Simulation summary

crystal, symmetry, case, theory, remark, result, experimental value
CuPt-ordered Ga0.5Al0.5As, -, "under uniaxial strain of +1.5% in the [0001] direction, other dimensions fixed", DFT (PBEsol), without LO-TO splitting, maximum zone-center phonon frequency (no LO-TO splitting) 349 cm^-1, -
Al2BN3, P63mc, at 12 GPa, DFT (PBEsol), -, directionally averaged hole effective mass (harmonic mean) 0.856 m0, -
In4Sb3Bi, "P-4m2, No. 115", -, SevenNet-0+D3(BJ) (machine-learned potential), -, VRH shear modulus G 10.97 GPa; isotropic Young's modulus in the Voigt–Reuss–Hill (VRH) scheme 30.19 GPa; elastic stiffness constant C11 56.22 GPa; elastic stiffness constant C12 29.91 GPa; elastic stiffness constant C13 35.43 GPa; elastic stiffness constant C33 52.42 GPa, -
Nb2CN, "P4/nmm, No. 129", -, revPBE, doubtful, DOS near E_F (about ±0.4 eV) 0.459 states/eV per atom, -
MoW3GeSi7, "Amm2, No. 38", (010)-plane biaxial strain: +1.5%, DFT (r2SCAN), -, cell parameter a 3.273 Å; b 6.410 Å; c-axis length 15.94 Å; density ρ 9.105 g/cm^3; mean NN distance 2.616 Å; shortest center-to-vertex distance in the Ge coordination polyhedron 2.655 Å, -
α-elemental tin, "Fd-3m, No. 227", -, PBE+D3(BJ), -, volume 35 Å³ per atom, volume 34.19 Å³/atom (diffraction)
MoZr2HfSi4, "Pmmm, No. 47", -, PET-OMAD-S (machine-learned potential), without LO-TO splitting, maximum zone-center phonon frequency (no LO-TO splitting) 370 cm^-1, -
BiAuSe4, "P2/m, No. 10", -, DFT (PBEsol), -, volume 25 Å³ per atom, -
VAgLi2O4, "P-6m2, No. 187", using the Li2AgNbO4 cell parameters, DFT (PBEsol), -, DOS near E_F (about ±0.2 eV) 0.223 states/eV per atom, -
L10 CuNi, -, -, DFT (r2SCAN), doubtful, DOS near E_F (about ±0.2 eV) 1.030 states/eV per atom, -
tetragonal spinel lithium zinc niobate, -, (100)-plane biaxial strain: +0.5%, DFT (PBEsol), -, strain energy 0.243 meV atom⁻¹; mean biaxial stress (tension positive) 1.046 GPa, -
Ta2NbN3, Pmc21, +0.5% biaxial strain in the (100) plane, PET-OMat-S (machine-learned potential), -, strain energy 1.096 meV atom⁻¹; mean biaxial stress (tension positive) 3.040 GPa, -